Simulation summary

Compound & Space group & measured & Functional & Remark & Result \\
\hline
Co2TiSi & Fm-3m & saturation moment per atom 0.49 μB (L2_1 Heusler, 5 K, SQUID magnetometry) & r²SCAN & - & maximum local magnetic moment 1.17 μB; volume magnetization μ$_{0M}$ 0.50 T; absolute DOS spin polarization at E$_F$ 100 %; min(E$_{non}$-FM) − E$_{FM}$ 144 meV per magnetic atom \\
monoclinic Fe$_2$SrAs$_2$ & P2/c & - & r²SCAN & - & magnetic moment 0.00 Bohr magnetons per atom \\
trigonal Mo$_2$Ag$_6$O$_7$IF$_3$ & P3m1 & - & HSE & - & calculated E$_g$ 3.01 eV \\
tetragonal BiCaCs & P4/nmm & - & HSE & - & calculated E$_g$ 1.56 eV \\
Mn2Co13Be3Si2 & I4/mmm & - & r²SCAN & - & in-plane strain for the best match to the Si(001) substrate without symmetry breaking 1.0 %; minimum matching area on Si(001) within 2% lattice mismatch 15 Å²; in-plane strain for the best simple symmetry-conserving match to the silicon (001) substrate 1.0 %; misfit strain for the best simple lattice match to Si(001) 1.0 % \\
cubic Ni$_6$Sc$_2$B & Fm$\bar{3}$m & - & r²SCAN & - & volume per atom 11.8 Å3/atom \\
Mn6NiZnSn & P3m1 & - & r²SCAN & - & maximum local magnetic moment 3.85 μB; volume magnetization μ$_{0M}$ 0.00 T; absolute DOS spin polarization at E$_F$ 0.0 %; min(E$_{non}$-FM) − E$_{FM}$ -170 meV per magnetic atom \\
tetragonal FeBa$_2$F$_6$ & I4/mmm & - & r2SCAN+U & - & magnetic moment 0.00 Bohr magnetons per atom \\
rhombohedral MoCr$_3$O$_6$ & R$\bar{3}$ & - & r2SCAN+U & - & in-plane strain for the best match to the Ni(111) substrate without symmetry breaking 2.0 %; minimum matching area on Ni(111) within 2% lattice mismatch 68 Å²; in-plane strain for the best simple symmetry-conserving match to the nickel (111) substrate 2.0 %; misfit strain for the best simple lattice match to Ni(111) 2.0 % \\
tetragonal AlCaBaF$_7$ & P$\bar{4}$2$_1$m & AlCaBaF7 (P2/c): volume 13.59 Å³/atom (293 K, diffraction) & r²SCAN & - & volume per atom 14.9 Å3/atom \\
tetragonal Co$_2$NiMg$_2$Se$_5$ & P$\bar{4}$m2 & - & r²SCAN & - & volume per atom 23.0 Å3/atom \\
cubic Mo$_2$BeO$_4$ & Fd$\bar{3}$m & - & r²SCAN & - & magnetic moment 0.00 Bohr magnetons per atom \\
KMnTe2 & I-4m2 & - & r²SCAN & - & ρ$_{calc}$ 4.31 g/cm³; decomposition energy (negative if stable) 127 meV atom⁻¹; cohesive energy E$_c$ 2.90 eV/atom; density of states at the Fermi energy 0.38 per eV per atom \\
trigonal SnNiMn$_7$ & P3m1 & - & r²SCAN & - & maximum local magnetic moment 3.84 μB; volume magnetization μ$_{0M}$ 0.00 T; absolute DOS spin polarization at E$_F$ 0.0 % \\
CaCoN & P42/mmc & - & r²SCAN & - & magnetic moment 0.00 Bohr magnetons per atom \\
diaspore (AlO(OH)) & Pnma & - & r²SCAN & - & minimum matching area on Si(001) within 2% lattice mismatch 222 Å²; misfit strain for the best simple lattice match to Si(001) 12.5 % \\
Cu2MnAl-type AlCoMn$_2$ & - & - & r²SCAN & - & calculated E$_g$ 0.00 eV \\
tetragonal MnLaSiH & P4/nmm & - & r²SCAN & - & volume per atom 17.3 Å3/atom \\
tetragonal BaYMgO$_5$B & P4bm & - & r²SCAN & - & formation energy per atom -3.19 eV/atom \\
KCaBi & P4/nmm & - & r²SCAN & - & volume per atom 40.8 Å3/atom \\
trigonal MoBeK$_6$O$_3$F$_8$ & P3m1 & - & r²SCAN & - & magnetic moment 0.00 Bohr magnetons per atom \\
Mn2PtTe & Cmme & - & r²SCAN & - & magnetic moment 0.00 Bohr magnetons per atom \\
tetragonal TcSr$_2$O$_4$ & I4/mmm & - & r²SCAN & - & maximum local magnetic moment 1.47 μB; volume magnetization μ$_{0M}$ 0.00 T; min(E$_{non}$-FM) − E$_{FM}$ -320 meV per magnetic atom \\
trigonal Co$_{15}$Ca$_2$Br$_2$ & P$\bar{3}$ & - & r²SCAN & the magnetic order is undecided & magnetic moment 1.42 Bohr magnetons per atom \\